First-principles data

r2SCAN meta-GGA run on Sc2ZrSi2 (P4/mbm) finished: maximum on-site magnetic moment = 0.27 Bohr magnetons, magnetisation μ0M = 0.00 T, absolute DOS spin polarization at EF = 0.00 %, energy gain of the FM state over the most stable alternative spin configuration = -5 meV per magnetic atom
r2SCAN+U run on Cu3Mg16O19 (R-3, #148) finished: maximum on-site magnetic moment = 0.69 Bohr magnetons, magnetisation μ0M = 0.00 T, energy gain of the FM state over the most stable alternative spin configuration = -1 meV per magnetic atom
r2SCAN meta-GGA run on Zr24IrO47 (P1, #1) finished: maximum on-site magnetic moment = 0.36 Bohr magnetons, magnetisation μ0M = 0.01 T, energy gain of the FM state over the most stable alternative spin configuration = 8 meV per magnetic atom
r2SCAN meta-GGA run on LuNi5 (P6/mmm, #191) finished: maximum on-site magnetic moment = 0.52 Bohr magnetons, magnetisation μ0M = 0.29 T, absolute DOS spin polarization at EF = 52 %, energy gain of the FM state over the most stable alternative spin configuration = 26 meV per magnetic atom
r2SCAN meta-GGA run on Sn3Nb7O20 (C2/c) (remark: the magnetic order is undecided) finished: maximum on-site magnetic moment = 0.27 Bohr magnetons, magnetisation μ0M = 0.03 T, absolute DOS spin polarization at EF = 56 %
r2SCAN+U run on Ba7BiCu4Ir4O24 (P42, #77) finished: maximum on-site magnetic moment = 1.11 Bohr magnetons, magnetisation μ0M = 0.00 T, energy gain of the FM state over the most stable alternative spin configuration = -15 meV per magnetic atom
r2SCAN+rVV10 run on CuInUS3 (Cmcm, #63) (remark: the magnetic order is undecided) finished: maximum on-site magnetic moment = 1.92 Bohr magnetons, magnetisation μ0M = 0.17 T, energy gain of the FM state over the most stable alternative spin configuration = -12 meV per magnetic atom
r2SCAN meta-GGA run on Ca2Sc3RuSn2 (P4/mmm, #123) (remark: the magnetic order is undecided) finished: maximum on-site magnetic moment = 0.33 Bohr magnetons, magnetisation μ0M = 0.00 T, absolute DOS spin polarization at EF = 0.00 %, energy gain of the FM state over the most stable alternative spin configuration = -3 meV per magnetic atom
r2SCAN meta-GGA run on Na2Ti2As2O (I4/mmm) finished: maximum on-site magnetic moment = 0.49 Bohr magnetons, magnetisation μ0M = 0.00 T, energy gain of the FM state over the most stable alternative spin configuration = -20 meV per magnetic atom
r2SCAN meta-GGA run on La2Ni3 (Cmcm) (remark: the magnetic order is undecided) finished: maximum on-site magnetic moment = 0.34 Bohr magnetons, magnetisation μ0M = 0.00 T, absolute DOS spin polarization at EF = 0.00 %, energy gain of the FM state over the most stable alternative spin configuration = -2 meV per magnetic atom
r2SCAN+rVV10 run on CoSiN2 (I-42d) finished: maximum on-site magnetic moment = 2.18 Bohr magnetons, magnetisation μ0M = 0.00 T, energy gain of the FM state over the most stable alternative spin configuration = -202 meV per magnetic atom
r2SCAN meta-GGA run on GdBO3 (R-3c) finished: maximum on-site magnetic moment = 6.87 Bohr magnetons, magnetisation μ0M = 0.00 T, energy gain of the FM state over the most stable alternative spin configuration = -1 meV per magnetic atom [experiment: GdBO3 (C2/c): saturation moment per atom = 1.32 μB (powder, 2 K, magnetisation saturated in 9 T)]
r2SCAN meta-GGA run on AuTiRuO6 (P2/m) (remark: the magnetic order is undecided) finished: maximum on-site magnetic moment = 0.82 Bohr magnetons, magnetisation μ0M = 0.00 T, absolute DOS spin polarization at EF = 0.00 %, energy gain of the FM state over the most stable alternative spin configuration = -3 meV per magnetic atom
r2SCAN meta-GGA run on GdY2Sc2ZrO12 (Cm) (remark: the magnetic order is undecided) finished: maximum on-site magnetic moment = 6.87 Bohr magnetons, magnetisation μ0M = 0.37 T, energy gain of the FM state over the most stable alternative spin configuration = -1 meV per magnetic atom
r2SCAN meta-GGA run on CoIr (R-3m) finished: maximum on-site magnetic moment = 2.07 Bohr magnetons, magnetisation μ0M = 0.00 T, absolute DOS spin polarization at EF = 0.00 %, energy gain of the FM state over the most stable alternative spin configuration = -19.6 meV per magnetic atom
r2SCAN+rVV10 run on K3Y4Te8 (C2/m, #12) finished: maximum on-site magnetic moment = 0.21 Bohr magnetons, magnetisation μ0M = 0.00 T, energy gain of the FM state over the most stable alternative spin configuration = -14.4 meV per magnetic atom